First-principles data

Crystal & Space group & Case & measured & Method & Remark & Result \\
\hline
monoclinic ScCoTiSi$_{2}$ & C2/m, no. 12 & biaxially strained by +1% in the (100) plane & - & PET-OMat-S (machine-learned potential) & - & volume 15.2 Å^3/atom \\
trigonal S (elemental sulfur) & P3$_{2}$21, no. 154 & ε_[0001] = +0.5%, uniaxial & - & rev-vdW-DF2 & doubtful: it relaxed to a cell whose proportions differ from the given one's by over 8% & energy relative to the unstrained structure 0.226 meV per atom; longitudinal stress in uniaxial tension (+) or compression (−) 0.612 GPa \\
Fe3Ni5 & R-3m & -0.8% biaxial strain in the (0001) plane & - & DFT (PBEsol) & - & lattice parameter a 2.448 angstrom; length of lattice vector c 48.77 angstrom; calculated density 9.075 g/cm³; average distance from each atom to its closest neighbor 2.448 angstrom; shortest Ni nearest-neighbour distance 2.448 angstrom; longest center-to-vertex distance in the Ni coordination polyhedron 2.487 angstrom \\
monoclinic NbSnS$_{2}$Se$_{2}$ & C2/m, no. 12 & [010]–[001] shear strain: +4.5% & - & PBEsol+DMFT & - & largest lasting magnetic moment of any d shell in the paramagnetic regime 0.205 μB; largest instantaneous d-shell magnetic moment 1.683 μB; quasiparticle mass enhancement 1.138 \\
orthorhombic TiTaNb$_{3}$ & Fmm2, no. 42 & - & - & r2SCAN meta-GGA & - & volume 17.8 Å^3/atom \\
BaLa2Ir & R-3m & -1% biaxial strain in the (0001) plane & - & DFT (PBEsol) & - & volume 37.9 Å^3/atom \\
orthorhombic CsMg$_{2}$Cu$_{2}$As$_{3}$ & Pmmm, no. 47 & at a pressure of 0.5 GPa & - & HSE06 hybrid DFT & - & calculated electronic band gap 0.00 eV \\
rhombohedral Ti$_{2}$RuCoSb$_{2}$ & R3m, no. 160 & in the Ti$_{2}$FeCoSb$_{2}$ lattice & - & DFT (PBEsol) & - & DOS near E$_{F}$ (about ±0.2 eV) 0.915 states/eV per atom \\
rhombohedral HfWS$_{3}$Se & R3m, no. 160 & - & - & HSE06+D3(BJ) & - & formation energy from the elements -1.16 eV/atom \\
Li2WF6 & P-31m & P-31m order with 67% unlike pairs & - & r2SCAN meta-GGA & - & volume 10.5 Å^3/atom \\
orthorhombic AgC$_{2}$N$_{3}$ (silver(I) dicyanamide) & Pnma, no. 62 & at a pressure of 4 GPa & AgC2N3 (Pnma) at ambient pressure: volume = 14.53 Å³/atom (diffraction) & PET-MAD-S 1.6 (machine-learned potential) & - & volume 12.3 Å^3/atom \\
CsScMnI6 & P312 & +3% biaxial strain in the (0001) plane, other dimensions held & - & HSE06 hybrid DFT & - & maximum spin magnetic moment on a single atom 4.532 μB \\
LaPtAlGe & Cmcm & -1% uniaxial strain along [010] & - & r2SCAN meta-GGA & - & calculated electronic band gap 0.00 eV \\
tetragonal ordered GaP$_{0.875}$Sb$_{0.125}$ & I-42m, no. 121 & biaxially strained by -0.8% in the (001) plane & - & mTASK & - & calculated smallest direct gap 2.327 eV \\
tetragonal Nb$_{2}$Ge & I4/mcm, no. 140 & - & - & DFT (PBEsol) & - & formation energy from the elements -0.43 eV/atom \\
cubic Ti$_{6}$GeSb & Pm-3, no. 200 & - & - & optB88-vdW & - & DOS near E$_{F}$ (about ±0.2 eV) 1.602 states/eV per atom \\
orthorhombic TaV$_{3}$Pd$_{4}$ & Pmm2, no. 25 & - & - & PET-OMAD-S (machine-learned potential) & - & volume 14.4 Å^3/atom \\
orthorhombic Zr$_{2}$TaNbGe$_{2}$ & Immm, no. 71 & - & - & PBEsol+DMFT & - & calculated electronic band gap 0.00 eV \\
orthorhombic V$_{2}$Sn & Cmcm, no. 63 & - & - & DFT (PBEsol) & - & DOS near E$_{F}$ (about ±0.2 eV) 0.892 states/eV per atom \\
orthorhombic Fe$_{8}$Co$_{3}$Pt$_{2}$Ni$_{3}$ & Amm2, no. 38 & - & - & r2SCAN meta-GGA & - & DOS near E$_{F}$ (about ±0.4 eV) 0.745 states/eV per atom; spin polarisation near the Fermi level -63.71 %; maximum spin magnetic moment on a single atom 2.973 μB \\
rhombohedral Te (tellurium) & R-3, no. 148 & at a pressure of 1.5 GPa & Te (P3221) at ambient pressure: band gap = 0.33 eV & EV93 & - & calculated smallest direct gap 0.702 eV \\
Co2Pd2Ni3 & Cm & - & - & DFT (PBEsol) & - & DOS near E$_{F}$ (about ±0.2 eV) 1.130 states/eV per atom; spin polarisation near the Fermi level -75.73 %; G$_{H}$ 94.82 GPa; isotropic Young's modulus in the Voigt–Reuss–Hill (VRH) scheme 248.6 GPa; maximum spin magnetic moment on a single atom 1.887 μB; Poisson's ratio ν$_{H}$ in the Hill approximation 0.311 \\
orthorhombic PbAg$_{2}$SnS$_{4}$ & I222, no. 23 & - & - & MGGAC & doubtful & electron effective mass m* 0.44 m0 \\
rhombohedral CdSb$_{2}$S$_{4}$ & R-3m, no. 166 & - & - & SCAN0 & - & calculated smallest direct gap 2.033 eV \\
rhombohedral ordered HfS$_{1.5}$Se$_{0.5}$ & R3m, no. 160 & - & - & r2SCAN+D3(BJ) & - & calculated electronic band gap 0.44 eV \\
monoclinic In$_{3}$Al$_{2}$PSb$_{4}$ & C2, no. 5 & biaxially strained by -1.5% in the (001) plane & - & SCAN & - & calculated smallest direct gap 0.748 eV \\
Hg3Cd2Se5 & R-3m & - & - & HSE06 hybrid DFT & doubtful: it includes the strain energy of another functional's geometry & formation energy from the elements -0.27 eV/atom \\
yttrium hypocarbide electride & - & - & - & BEEF-vdW & - & DOS near E$_{F}$ (about ±0.2 eV) 0.901 states/eV per atom; average band velocity magnitude at E$_{F}$ 2.108 10⁵ m/s \\
Mg2AuInS4 & I-42m & - & - & r2SCAN+D3(BJ) & doubtful & directional harmonic mean hole mass ⟨1/m$_{h}$*⟩⁻¹ 0.583 m0 \\
trigonal PbZn$_{2}$S$_{3}$ & P3m1, no. 156 & - & - & DD-PBE0 & - & calculated electronic band gap 1.75 eV \\
trigonal InGaNSb & P3m1, no. 156 & - & - & vdW-DF3-opt1 & doubtful: it includes the strain energy of another functional's geometry & formation energy from the elements 0.01 eV/atom \\
Au6GaBi & Pmm2 & - & - & DFT (PBEsol) & - & lattice parameter a 4.240 angstrom; b 6.531 angstrom; length of lattice vector c 5.447 angstrom; calculated density 16.08 g/cm³; average distance from each atom to its closest neighbor 2.770 angstrom \\